First-principles data

compound & space group & case & theory & remark & result & measured \\
\hline
GaB4P5 & Cm & - & GGA-PBE & - & mean atomic volume 13.3 Å^3/atom & - \\
ScYTi2O6 & P3m1 & - & GGA-PBE & doubtful & largest local magnetic moment (spin contribution) 0.911 Bohr magnetons & - \\
ZrAg2BaTe4 & Cmm2 & +0.5% uniaxial strain along [010] & GGA-PBE & - & CBM effective mass 0.52 m_0 & - \\
Al4Ir3 & C2/m & - & PBE+rVV10L & doubtful: the cell's symmetry or starting geometry may have kept it from a lower structure & Fermi-level density of states 0.381 states/eV per atom & - \\
Sc3InAlN5 & Cm & - & r²SCAN+rVV10 & - & hole effective mass (harmonic mean over directions) 0.531 m_0 & - \\
ZrMnCu2 & P4mm & - & r²SCAN & - & DOS near E_F (about ±0.4 eV) 0.710 states/eV per atom; spin polarisation near the Fermi level -15.79 %; largest local magnetic moment (spin contribution) 3.892 Bohr magnetons & - \\
PtNi & R-3m & - & r²SCAN & - & DOS near E_F (about ±0.2 eV) 0.648 states/eV per atom; mean carrier speed at the Fermi energy 5.397 10⁵ m/s; spin polarisation near the Fermi level -46.93 %; largest local magnetic moment (spin contribution) 0.937 Bohr magnetons & Ni0.5Pt0.5 (alloy, Fm-3m): ordered moment 0.28 μB (for Ni, magnetic diffuse neutron scattering) \\
Co2AgAl & P-6m2 & - & MACE-MPA-0 (machine-learned potential) & - & E_f 0.08 eV/atom & - \\
Al3PAs2 & Cmc21 & -1.5% uniaxial strain along [010] & rSCAN & - & mean atomic volume 21.9 Å^3/atom & - \\
copper aluminum ditelluride & Amm2 & - & LDA & - & mean atomic volume 24.2 Å^3/atom & - \\
In2Sc5N7 & R-3m & - & PET-OMat-S (machine-learned potential) & - & E_f -1.31 eV/atom & - \\
Cd6Mo & Fm-3m & - & TPSS & doubtful & DOS near E_F (about ±0.2 eV) 0.453 states/eV per atom; spin polarisation near the Fermi level -49.33 % & - \\
rock-salt MgS & Fm-3m & - & WC & - & hole effective mass (harmonic mean over directions) 0.488 m_0 & - \\
Pt8Ge3Si5 & Pm & -0.5% biaxial strain in the (001) plane & GGA-PBEsol & - & DOS near E_F (about ±0.4 eV) 0.255 states/eV per atom; E_strained − E_unstrained 0.626 meV per atom; mean in-plane stress (negative in compression) -1.318 GPa & - \\
Sc2InBN4 & P3m1 & - & GGA-PBE & - & CBM effective mass 0.30 m_0 & - \\
Ni2CoIrSi4 & Pm & -1.2% biaxial strain in the (001) plane & GFN1-xTB (tight binding) & doubtful: it relaxed to a cell whose proportions differ from the given one's by over 8% & E_strained − E_unstrained 2.260 meV per atom; mean in-plane stress (negative in compression) -2.422 GPa & - \\
MoWTa & Fmm2 & -1.5% uniaxial strain along [100] & PET-OMat-S (machine-learned potential) & - & mean atomic volume 16.5 Å^3/atom & - \\
cubic Na3SbSe4 & I-43m & -2.4% biaxial strain in the (001) plane & HSE06 & - & calculated energy band gap 1.75 eV & - \\
rock-salt lanthanum antimonide & - & - & GGA-PBE & doubtful & DOS near E_F (about ±0.2 eV) 0.134 states/eV per atom & - \\
Sn2HfTiO6 & Fm-3m & - & TPSS & - & CBM effective mass 0.24 m_0 & - \\
MoCrN2 & P3m1 & -1.5% biaxial strain in the (0001) plane, other dimensions held & PET-OMat-S (machine-learned potential) & - & E_strained − E_unstrained 9.273 meV per atom; mean in-plane stress (negative in compression) -11.40 GPa & - \\
AlB5N6 & P-62m & - & rVV10 & doubtful & length of lattice vector c 6.556 Å & - \\
tetragonal PbTiO3 & P4mm & at 4 GPa & GGA-PBE & - & length of lattice vector a 3.896 Å; D_calc 7.927 g/cm^3; average nearest-neighbor distance 2.010 Å; shortest Ti–X distance (X in the first shell) 1.783 Å; largest Ti–ligand distance in the first coordination shell 1.783 Å; change in cell volume -9.650 % & PbTiO3 (macedonite, tetragonal perovskite, P4mm) at ambient pressure: density 7.82 g/cm³; PbTiO3 (P4mm) at ambient pressure: a = 3.904, c = 4.157 Å (295 K, experimental ambient value quoted from Joseph et al.) \\
AlZnGd3S7 & P63 & - & PBE+U & - & magnetic moment 1.75 μB/atom & - \\